Computed values

## CdZrN2 (R-3m)
PET-MAD-S 1.6 (machine-learned potential) results
remark: without LO-TO splitting
top optical phonon: 580 cm-1

## ordered Sc0.8In0.2N (#87), neutral point defect Vac_Sc, 30 atoms per supercell
BLYP results
remark: doubtful
net spin moment of the cell: 0.901 μB

## rutile manganous fluoride, (001) face, 5.0-Å-thick slab
PBEsol+U results
remark: not the ground state
calculated band gap: 3.17 eV
measured: bulk MnF2 (rutile, P42/mnm): band gap 9.0 eV

## TaNbO5 (#6), neutral point defect Vac_Ta, 28 atoms per supercell
DFT-PBEsol results
mean outward shift of the defect site's first shell of neighbours: 0.121 Å
largest shift of a host atom: 0.584 Å

## WMoSTe3 (#156), neutral point defect Vac_S, 24-atom supercell, referenced to the pure elements
PET-OMat-S (machine-learned potential) results
remark: doubtful: it includes the strain energy of another functional's geometry
defect formation energy: 3.18 eV

## Sr6PbSnO2 (#123)
SevenNet-0+D3(BJ) (machine-learned potential) results
volume: 27.1 Å³/atom

## Al3Co, thin (111)-oriented layer, thickness ~11 Å, In replacing the outermost Al atoms
DFT (LDA) results
work function: 3.95 eV

## Ag5Pb2O6 (#162)
PBE+D3(BJ) results
density of states within about 0.4 eV of the Fermi level: 0.117 states/eV per atom

## Li3MnO2F2 (Cmmm), Ni substituting for Mn, 1 in 4
DFT-PBEsol results
net spin moment of the cell: 2.999 μB
largest spin moment on one atom: 3.477 μB

## Fe2CoNi (#8)
SevenNet-0 (machine-learned potential) results
remark: without LO-TO splitting
top optical phonon: 277 cm-1

## RbZnBr3 (#194)
DFT-PBEsol results
remark: doubtful
hole mass (harmonic mean over directions): 0.957 m_e

## rutile zinc(II) fluoride (#136), (001) face, 7.8-Å-thick slab
DFT-r2SCAN results
mean distance to the nearest neighbour: 1.940 Å
distance between the film's outermost nuclei: 6.327 Å
shortest distance between two atoms: 1.872 Å

## Ga3AlP3As (#160), (11-20) face, 9.7-Å-thick slab
DFT-PBEsol results
calculated band gap: 0.81 eV

## orthorhombic dicobalt phosphide
DFT-PBEsol results
calculated band gap: 0.00 eV

## In3Al5GaN9 (#157), intermediate pair
HSE06@PBE results
calculated widest gap near the Fermi level: 1.601 eV
calculated gap between filled and empty levels: 1.601 eV

## wurtzite indium mononitride (#186), (10-10) face, 9.2-Å-thick slab
DFT-PBEsol results
ionization energy: 5.15 eV

## MgCdZnO3 (#8), neutral point defect Zn_i, 36-atom supercell, referenced to the pure elements
DFT-PBEsol results
defect formation energy: 2.42 eV

## K2HgO2 (#139)
DFT-PBEsol results
volume: 21.1 Å³/atom
measured: volume 21.42 Å³/atom (diffraction)

## Sn2SiGeS4Se4 (#5)
DFT-PBEsol results
bulk modulus: 17 GPa

## wulfenite (lead molybdenum oxide) (#88), (001) face, 12.0-Å-thick slab
DFT-PBE results
remark: doubtful: it includes the strain energy of another functional's geometry
surface energy: 0.29 J/m2

## ZrWSi (P31m), neutral Si vacancy (next to 3 W and 6 Zr), 27-atom cell, from the pure elements
MACE-MPA-0 (machine-learned potential) results
defect formation energy: 3.91 eV

## ordered SnSe0.5S1.5 (#164), atomically thin sheet, 1-layer
DFT (LDA) results
ionization energy: 6.63 eV

## ZrTeSe, atomically thin sheet
RPBE results
remark: doubtful: it includes the strain energy of another functional's geometry
energy of mixing from ZrTe2 and ZrSe2 as such sheets: 9.092 meV/atom

## Cs3TaO8 (#121)
DFT-r2SCAN results
volume: 19.1 Å³/atom